First-principles data

Formula & Space group & Method & V/N [Å³ per atom] & measured \\
\hline
Mn$_{4}$NCl$_{5}$ & No. 146 & r²SCAN+U+rVV10 & 20.4 & - \\
Ti$_{2}$Cd$_{5}$Al$_{2}$B$_{2}$ & No. 187 & r2SCAN & 16.8 & - \\
Th$_{2}$Pd$_{2}$Sn & No. 15 & r2SCAN & 23.6 & - \\
KAgCl$_{3}$ & No. 87 & HSEsol & 25.2 & - \\
LaOSe & Cmce & HSE06+D3 & 20.0 & - \\
Pb3WO6 & P1 & r2SCAN & 16.3 & - \\
TaNb$_{4}$Si$_{2}$B & No. 69 & PBE & 15.3 & - \\
K$_{2}$Ag$_{2}$TiS$_{4}$ & No. 21 & r²SCAN+rVV10 & 24.6 & - \\
ScMgGe & No. 189 & r2SCAN & 19.6 & - \\
Li$_{5}$GeN$_{3}$ & No. 44 & PBEsol & 9.0 & - \\
LiFeSiO$_{4}$ & No. 82 & r²SCAN+rVV10 & 11.9 & - \\
Th$_{9}$CN$_{2}$ & No. 139 & PBE & 25.3 & - \\
Li2Hf3O7 & P21 & HSE06 & 11.6 & - \\
thorium monotelluride (ThTe) & No. 194 & r2SCAN & 31.7 & ThTe (Pm-3m): volume 27.96 Å³/atom (diffraction) \\
La$_{4}$IrSbSe$_{2}$ & No. 139 & PBE & 30.3 & - \\
YNiSn & No. 189 & r2SCAN & 19.8 & YNiSn (Pnma): volume 20.30 Å³/atom (diffraction) \\